## L11 CuPt, (10-10)-oriented surface, 5.5 Å thick film
DFT (PBE) results
D(E) averaged from about 0.2 eV below to about 0.2 eV above E_F: 0.840 states/eV per atom

## HfSi (P63/mmc)
DFT (PBEsol) results
remark: doubtful: it includes the strain energy of another functional's geometry
E_form: -0.46 eV atom⁻¹
experimental value: HfSi (Pnma): formation enthalpy -142 kJ/mol, or -0.737 eV/atom (298 K)

## CNTaTi (R3m, no. 160), neutral nitrogen vacancy (V_N), 28-site supercell, all Δμ = 0 relative to the elemental phases
PET-OMat-S (machine-learned potential) results
defect formation energy: 1.81 eV

## EuSi4Sr (I-4m2, no. 119)
DFT (PBEsol) results
spin polarization around the Fermi energy: 72.40 %
largest single-site spin moment (m_max): 6.473 μB

## MnS, (001) film, about 12 Å thick, with Fe for the outermost Mn
DFT (PBEsol) results
magnetization M: 1.85 Bohr magnetons per atom

## N2VZr (R-3m, no. 166), (10-10)-oriented surface, 5.4 Å thick film
DFT (PBEsol) results
D(E) averaged from about 0.2 eV below to about 0.2 eV above E_F: 0.494 states/eV per atom

## PbSe5Sn4 (I4/mmm, no. 139)
DFT-LDA results
Hill shear modulus: 34.73 GPa
E_VRH: 87.29 GPa
elastic tensor component C11: 104.3 GPa
elastic tensor component C12: 63.50 GPa
elastic tensor component C13: 11.77 GPa
elastic tensor component C33: 155.7 GPa

## WC-type NbN (P-6m2), (11-20) surface, 5.9 Å film
DFT (PBEsol) results
D(E) averaged from about 0.2 eV below to about 0.2 eV above E_F: 0.604 states/eV per atom

## MoS4Zr (Pmma, no. 51)
PBE+D3(BJ) results
lattice parameter a: 11.82 Å
lattice parameter b: 3.312 Å
lattice parameter c: 5.860 Å
D_calc: 4.566 g/cc
mean distance to the closest neighbouring atom: 2.444 Å
average interlayer spacing: 5.910 Å

## SSe3SnZr (Cm, no. 8), two-dimensional (2D) nanosheet, 1-layer slab
DFT-LDA results
IP: 6.14 eV

## bismuth telluroiodide (P3m1, no. 156), two-dimensional (2D) nanosheet, thickness of 3 layers
HSEsol results
calculated band gap: 1.24 eV
experimental value: bulk BiTeI (trigonal polar layered, P3m1): band gap 0.36 eV (optical spectroscopy)

## AlAsGa3N3 (P3m1, no. 156), neutral gallium-on-arsenic antisite defect (Ga_As), 32-site supercell, all Δμ = 0 relative to the elemental phases
DFT (PBE) results
defect formation energy: -0.41 eV

## ordered Ga0.5Al0.5Sb (Cm, no. 8), (010)-oriented surface, 8.4 Å thick film
DFT-LDA results
remark: doubtful: it includes the strain energy of another functional's geometry
γ_surf: 0.62 J/m²

## tetragonal copper iodide, two-dimensional (2D) nanosheet, thickness of 2 layers
r2SCAN+D3(BJ) results
electron band mass: 0.29 m_0

## ZnCdO2 (P-4m2)
DFT-LDA results
remark: doubtful: it includes the strain energy of another functional's geometry
mixing enthalpy with respect to F-43m CdO and F-43m ZnO: 20.14 meV/atom

## Ga2TeSe (P-6m2), Hg substituting for Ga (next to 1 Ga and 3 Te), 1 in 16
PBE+D3(BJ) results
lattice parameter a: 3.938 Å
lattice parameter c: 16.26 Å
average bond length at the dopant site (4 nearest neighbors): 2.753 Å
lattice volume change on a per-atom basis: -0.326 %

## Ti3Sn (Cmcm), (001) surface, 7.1 Å film
DFT (PBE) results
mean distance to the closest neighbouring atom: 2.822 Å
film thickness (nucleus to nucleus): 5.270 Å
separation of the closest pair of atoms: 2.762 Å

## zincblende aluminum arsenide, (110)-oriented surface, 18.1 Å thick film
DFT (PBE) results
EA: 4.26 eV
experimental value: AlAs (F-43m): electron affinity 3.5 eV (approximate value)

## PdNiSi2 (P21/m), (001) surface, 17.8 Å film
DFT (r2SCAN) results
γ_surf: 1.80 J/m²

## FeB-type TiSi (Pnma), (001) surface, 9.9 Å film
DFT (r2SCAN) results
D(E) averaged from about 0.2 eV below to about 0.2 eV above E_F: 0.770 states/eV per atom

## HfPtSSeTe2, two-dimensional (2D) nanosheet
rev-vdW-DF2 results
remark: doubtful
E_vac − E_F: 4.56 eV

## Al2W (Cmmm, no. 65), (100)-oriented surface, 5.5 Å thick film
DFT-LDA results
γ_surf: 2.08 J/m²

## ordered W0.5Mo0.5Te2 (P-6m2, no. 187), aluminum replacing molybdenum (Al_Mo), substituted fraction x = 1/4
DFT (PBE) results
remark: doubtful: it includes the strain energy of another functional's geometry
ΔE_sub: 2.12 eV

## Si3C (R3m), B substituting for C, 11.1% B
DFT (PBEsol) results
D(E) averaged from about 0.4 eV below to about 0.4 eV above E_F: 0.212 states/eV per atom